{"compound": "Cu2TeF6", "space_group": "P-31m", "method": "r²SCAN", "formation enthalpy [eV/atom]": -1.63}
{"compound": "In2TeSe", "space_group": "P1", "method": "LDA", "mean atomic volume [Å³ per atom]": 27.4}
{"compound": "Ag2ZnCl4", "space_group": "I-4", "method": "HISS", "calculated E_gap [eV]": 4.40}
{"compound": "tetragonal Zr₄AgGa", "space_group": "I422, no. 97", "system": "uniaxially strained by -2.4% along [100]", "method": "MACE-MPA-0 (machine-learned potential)", "mean atomic volume [Å³ per atom]": 21.2}
{"compound": "cubic HfIn₃N₄", "space_group": "Pm-3m, no. 221", "system": "-0.8% equibiaxial strain in (110)", "method": "GFN1-xTB (tight binding)", "mean atomic volume [Å³ per atom]": 14.4}
{"compound": "monoclinic Cu₂ZnGeS₃Te", "space_group": "Cm, no. 8", "system": "sheared by +1.5% between the [001] and [010] axes", "method": "PBEsol", "energy relative to the unstrained structure [meV atom⁻¹]": 0.509, "τ_shear [GPa]": 0.544}
{"compound": "rhombohedral ordered Hg₀.₈Cd₀.₂S", "space_group": "R3m, no. 160", "method": "PET-MAD-S 1.6 (machine-learned potential)", "wavenumber of the lowest-lying optical phonon at the Brillouin zone centre (negative if imaginary) [cm^-1]": 16.61, "average κL at 300 K [W/(m K)]": 0.754, "phonon thermal conductivity perpendicular to the c-axis at 300 K [W/(m K)]": 0.808, "c-axis lattice thermal conductivity at 300 K [W/(m K)]": 0.645, "directionally averaged lattice thermal conductivity at 300 K without isotope scattering [W/(m K)]": 0.757}
{"compound": "LiNbO3-type magnesium titanate", "space_group": "R3c, no. 161", "experiment": "MgTiO3 (R-3): volume 10.26 Å³/atom (diffraction)", "method": "optPBE-vdW", "mean atomic volume [Å³ per atom]": 10.5}
{"compound": "tetragonal In₂Al₂NAs₃", "space_group": "P-4m2, no. 115", "method": "BEEF-vdW", "remark": "without LO-TO splitting", "top zone-centre optical mode [cm^-1]": 400}
{"compound": "orthorhombic HgBe₃STe₃", "space_group": "Amm2, no. 38", "method": "r2SCAN+rVV10", "me* [mₑ]": 0.15}
{"compound": "monoclinic GaCl₂Br", "space_group": "C2/m, no. 12", "system": "at a pressure of 3 GPa", "method": "r2SCAN+D3(BJ)", "longest Br–neighbour distance in the first coordination sphere [Å]": 2.256, "(V − V0)/V0 [%]": -16.31}
{"compound": "orthorhombic Zr₃Mo", "space_group": "Immm, no. 71", "method": "HSE03", "calculated E_gap [eV]": 0.00}